Calculated properties

Calculations on Al2As3In (space group P3m1) (cell parameters taken from GaAl2As3) with PBE0@PBE yield a calculated lowest direct band-gap energy E_dir of 2.755 eV.
Calculations on Li3Sb (space group Fm-3m) with PBEsol yield a calculated E_gap of 0.71 eV. In the lab, it shows a band gap of 1.25 eV (β).
With PBE, we obtain for AgPb4S4Se4 (space group R3m) a D(E) averaged from about 0.4 eV below to about 0.4 eV above E_F of 0.498 states/eV per atom.
Calculations on Cd3HgS3Se (space group P3m1) with GLLB-SC yield a m_h* (harmonic average over directions) of 0.312 m₀.
Calculations on BrClTl2 (space group P4/mmm) with PET-MAD-S 1.6 (machine-learned potential) (remark: without LO-TO splitting) yield a top zone-centre optical mode of 70 cm-1.
With PBEsol, we obtain for K3TaNb2O9 (space group Cmmm) (-0.5% uniaxial strain along [010]) an energy difference ΔE with respect to the unstrained lattice of 0.314 meV per atom and a longitudinal stress in uniaxial tension (+) or compression (−) of -1.376 GPa.
Calculations on AsBaLi (space group P-6m2) ((0001) plane strained biaxially by +1.2%) with SevenNet-l3i5 (machine-learned potential) yield an energy difference ΔE with respect to the unstrained lattice of 1.881 meV per atom and an average in-plane normal stress (+ tensile, − compressive) of 0.885 GPa.
With PBE+D3(BJ), we obtain for BHg2 (space group P42/mnm) (remark: doubtful: it includes the strain energy of another functional's geometry) an E_form of 0.79 eV per atom.
Calculations on PtTe4V (space group P2/m) with r²SCAN yield a magnetic moment per atom of 0.30 μB per atom.
Calculations on AgCuSnSe3 (space group Cm) (+1.5% uniaxial strain along [100]) with MACE-MPA-0 (machine-learned potential) yield a volume per atom of 26.3 Å³ per atom.
Calculations on V2GeO5 (space group Cmc21) with PBE+U yield a volume per atom of 11.3 Å³ per atom.
With SevenNet-l3i5 (machine-learned potential), we obtain for MoO12W3 (space group P4) (-2% uniaxial strain parallel to [001]) a volume per atom of 14.2 Å³ per atom.
With PET-OMAD-S (machine-learned potential), we obtain for AlHf3Si3Ti (space group Pm) a G_H of 81.94 GPa and a Young's modulus E in the Hill approximation of 204.5 GPa.
Calculations on AlO4P (space group P63mc) ((0001) in-plane biaxial strain of +2.4%, no out-of-plane cell relaxation) with PBE yield an effective mass of electrons of 0.57 m₀.
With PBEsol, we obtain for HfO8TiZr2 (space group C222) (remark: doubtful) a m_h* (harmonic average over directions) of 2.789 m₀.
Calculations on hcp Ge with r²SCAN yield a volume per atom of 18.7 Å³ per atom. As measured, Ge (Fd-3m) has a volume of 22.63 Å³/atom (diffraction).